Simulation summary

compound	space group	method	remark	result	experiment
MoSeS/PtSeTe heterobilayer	-	r2SCAN+rVV10 with HSE06 band edges	this method failed a lab check: barrier for holes	VBM of PtSeTe relative to MoSeS 1.31 eV	-
hexagonal MoC(11-20) on a tetragonal MoO2(100) substrate, lattice match 3	-	r2SCAN+rVV10	-	ideal work of separation 4.62 J m⁻²; shortest film–substrate distance 2.06 Å; work function difference (MoC minus MoO2) -2.04 eV	-
tetragonal Ni3P(100) on an orthorhombic ZrSi(010) substrate, lattice match 2	-	r2SCAN+rVV10	-	ideal work of separation 3.54 J m⁻²; shortest film–substrate distance 2.23 Å; work function difference (Ni3P minus ZrSi) 0.242 eV	-
orthorhombic LaRh(010) on a tetragonal V8N(100) substrate	-	r2SCAN+rVV10	-	ideal work of separation 2.90 J m⁻²; shortest film–substrate distance 2.46 Å; work function difference (LaRh minus V8N) -1.93 eV	-
hexagonal ZnS(10-10) [4H polytype] on an orthorhombic Au2O3(100) substrate	-	r2SCAN+rVV10	-	ideal work of separation 1.55 J m⁻²; shortest film–substrate distance 1.92 Å; interface dipole (ID) -0.662 eV	-
Al0.6875Ga0.3125P0.0625Sb0.9375/GaSb interface, (001) orientation, at the in-plane lattice constant of GaSb	-	HSE06+SOC	-	CBM of GaSb relative to Al0.6875Ga0.3125P0.0625Sb0.9375 -0.434 eV; VBM of Al0.6875Ga0.3125P0.0625Sb0.9375 relative to GaSb -0.346 eV; calculated energy gap of Al0.6875Ga0.3125P0.0625Sb0.9375 1.37 eV; calculated energy gap of GaSb 0.589 eV	-
cubic CdTe(110)/scheelite-type HfGeO4(001), lattice match 2	-	r2SCAN+rVV10 with HSE06 band edges	-	VBM of CdTe relative to HfGeO4 3.44 eV; CBM of CdTe relative to HfGeO4 -1.51 eV	-
zircon-type HfSiO4(110) on a tetragonal LaOF(001) substrate	-	r2SCAN+rVV10	-	ideal work of separation 1.57 J m⁻²; shortest film–substrate distance 2.05 Å; interface dipole (ID) 1.28 eV	-
FeSi2	Cmce	DFT-r2SCAN	-	average volume per atom 12.2 A^3/atom	volume 12.54 Å³/atom (diffraction)
fcc Pb(110) on a trigonal GaPO4(10-12) substrate	-	r2SCAN+rVV10	this method failed a lab check: work of separation	ideal work of separation 1.07 J m⁻²	-
BaCuScS3	Cmcm	TASK	-	calculated band-gap energy 1.55 eV	optical gap 2.06 eV (at an unstated temperature, by diffuse reflectance, on a powder)
rhombohedral CuAlO2(11-20) on a hexagonal MoSe2(0001) substrate, lattice match 2	-	r2SCAN+rVV10	-	ideal work of separation 0.475 J m⁻²; shortest film–substrate distance 2.81 Å; interface dipole (ID) 0.119 eV	-
trigonal CaI2(0001)/tetragonal CuBSe2(103)	-	r2SCAN+rVV10 with HSE06 band edges	-	VBM of CaI2 relative to CuBSe2 -1.64 eV; CBM of CaI2 relative to CuBSe2 0.291 eV	-
cubic YB12(110) on an α-Cr2O3(01-12) substrate	-	r2SCAN+rVV10	-	shortest film–substrate distance 1.44 Å; interface dipole (ID) 1.52 eV	-
TaRh4Al5	P4/mmm	DFT-r2SCAN	-	net magnetization 0.00 μ_B/atom	-
tetragonal Mo5Ge3(101) contact to tetragonal Sr3SiO5(110)	-	r2SCAN+rVV10 with HSE06 band edges	this method failed a lab check: a barrier's change between two metals on one substrate	n-type Schottky barrier height 3.28 eV; p-type Schottky barrier height 2.33 eV	-
P4/nmm PrSF(001) on I-42d CuInSe2(110)	-	r2SCAN+rVV10	-	ideal work of separation 0.676 J m⁻²; shortest film–substrate distance 2.27 Å; interface dipole (ID) -0.259 eV	-
P-3m1 TiS2(0001) on Fm-3m RbBr(100)	-	r2SCAN+rVV10	-	ideal work of separation 0.240 J m⁻²; shortest film–substrate distance 3.41 Å; interface dipole (ID) 0.523 eV	-
hexagonal Cr2AlC(0001) contact to tetragonal ThOS(001)	-	r2SCAN+rVV10 with HSE06 band edges	this method failed a lab check: a barrier's change between two metals on one substrate	n-type Schottky barrier height -0.172 eV; p-type Schottky barrier height 2.02 eV	-
ScOBr/SnSe2 heterobilayer	-	r2SCAN+rVV10	-	E_b 10.2 meV/Å²; separation between the two sheets 3.56 Å; interfacial dipole shift -0.0461 eV	-
cubic ScAs(100) contact to tetragonal MgAs4(101)	-	r2SCAN+rVV10 with HSE06 band edges	this method failed a lab check: a barrier's change between two metals on one substrate	n-type Schottky barrier height 1.03 eV; p-type Schottky barrier height 0.370 eV	-
orthorhombic SrRuO3(010) on an orthorhombic SrHfO3(010) substrate	-	r2SCAN+rVV10	this method failed a lab check: work of separation	ideal work of separation 3.26 J m⁻²	-
hexagonal NaO(10-10) on a pyrochlore La2Zr2O7(110) substrate	-	r2SCAN+rVV10	-	ideal work of separation 1.14 J m⁻²; shortest film–substrate distance 2.10 Å; interface dipole (ID) -1.79 eV	-
cubic TiN(100) on a cubic Ge(100) substrate	-	r2SCAN+rVV10	-	shortest film–substrate distance 2.65 Å; interface dipole (ID) -1.88 eV	-